First-principles data

r2SCAN gives NaHHfF6 (P1) an electron effective mass of 0.64 m₀.
HSE06 gives PdKCsO2 (C2/m) a volume of 19.1 Å3/atom.
PBEsol predicts that Ti3In2Al (P4/mmm) has a bulk modulus of 113 GPa.
PBEsol gives NbHfSi2C4 (P3m1) (-2.25% (0001) biaxial strain) a volume of 12.1 Å3/atom.
rigid-ion Morse (force field) predicts that orthorhombic tridymite (SiO2) (C2221) has a volume of 15.2 Å3/atom. In experiments on it, the volume is 15.08 Å³/atom (diffraction).
SOGGA gives BSi2As (I-42d) (-0.75% (001) biaxial strain) an energy relative to the unstrained structure of 1.265 meV atom⁻¹ and an average in-plane stress (σxx + σyy)/2 (tensile > 0) of -1.610 GPa.
PBEsol+U gives ordered EuCuSi0.5Ge0.5 (P-6m2) (same cell size and shape as Ca2Cu2SiGe) a magnetic moment per atom of 2.42 Bohr magnetons per atom.
r2SCAN gives Pd2Co3In3 (P-62m) (remark: without LO-TO splitting) a maximum zone-center phonon frequency (no LO-TO splitting) of 273 cm⁻¹.
HSE06 predicts that ordered In0.5Al0.5As0.75P0.25 (R3m) has a calculated energy band gap of 1.48 eV.
HSE12 predicts that Pd8TeS (P-4) has a volume of 15.8 Å3/atom.
HISS gives Zr2AgAl (P4/mmm) a minimum optical phonon frequency ω_min at the Γ point (imaginary modes negative) of 111.5 cm⁻¹.
MACE-MPA-0 (machine-learned potential) gives AgKO2 (C2/m) a volume of 17.3 Å3/atom.
LDA gives ordered InSe0.75S0.25 (R3m) (2 GPa) a calculated minimum direct band gap of 0.334 eV.
r2SCAN predicts that CdHf3N4 (Pm-3m) has a density of states N(E) averaged over approximately EF ± 0.2 eV of 0.155 states/eV per atom, an isotropic shear modulus μ (Hill approximation) of 155.2 GPa, a Hill-averaged Young's modulus of 387.9 GPa, an elastic stiffness constant C11 of 506.3 GPa, an elastic stiffness constant C12 of 134.3 GPa and an elastic stiffness constant C44 of 137.4 GPa.
PBEsol gives AlV4C2P (P-6m2) (remark: without LO-TO splitting) a maximum zone-center phonon frequency (no LO-TO splitting) of 689 cm⁻¹.
PBEsol gives Pd2Ta (Immm) (-1.5% (100) biaxial strain) a minimum optical phonon frequency ω_min at the Γ point (imaginary modes negative) of 124.9 cm⁻¹.
SevenNet-l3i5 (machine-learned potential) predicts that Ta2CaO6 (C2/m) has an isotropic shear modulus μ (Hill approximation) of 48.96 GPa, a Hill-averaged Young's modulus of 125.4 GPa, a polycrystalline Poisson's ratio ν (Hill average) of 0.281, a longitudinal acoustic velocity (polycrystalline average) of 4.979 km/s, a polycrystalline shear wave velocity of 2.750 km/s and an elastic Debye temperature θD of 376.8 K.
MACE-MPA-0 (machine-learned potential) gives Cu3RbOSe (P3m1) an elastic stiffness constant C44 of 4.32 GPa, a polycrystalline Poisson's ratio ν (Hill average) of 0.409, a longitudinal acoustic velocity (polycrystalline average) of 2.560 km/s, a polycrystalline shear wave velocity of 1.004 km/s and an elastic Debye temperature θD of 117.7 K.
PET-OMat-S (machine-learned potential) predicts that CdO (Fm-3m) (-2.4% uniaxial strain along [001]) has a volume of 13.6 Å3/atom. Experiment gives unstrained CdO (Fm-3m) a volume of 12.94 Å³/atom (diffraction).
r2SCANh gives Sn2CaS3 (I4/mmm) (remark: doubtful: the k-mesh, or the interpolation on it, may be too coarse) a photon energy at which the absorption coefficient reaches 10 μm⁻¹ of 1.046 eV.
HSE06 gives Ta2PtPd (Cmmm) (+0.5% biaxial strain in the (001) plane) a calculated energy band gap of 0.00 eV.
r2SCAN predicts that AuPdZr2 (P4/mmm) has an E_form of -0.56 eV atom⁻¹.
PBEsol predicts that CuLa (P63/mmc) has a density of states N(E) averaged over approximately EF ± 0.2 eV of 1.258 states/eV per atom, a mean Fermi velocity ⟨vF⟩ of 3.021 10⁵ m/s, an isotropically averaged Drude plasma energy of 4.184 eV, an ab-plane unscreened plasma frequency of 3.910 eV, a c-axis unscreened plasma energy of 4.685 eV and a ρ0λ averaged over transport directions of 10.52 10⁻¹⁶ Ω m².
PET-MAD-S 1.6 (machine-learned potential) gives AlZn3Li2 (R-3m) a bulk modulus of 57 GPa.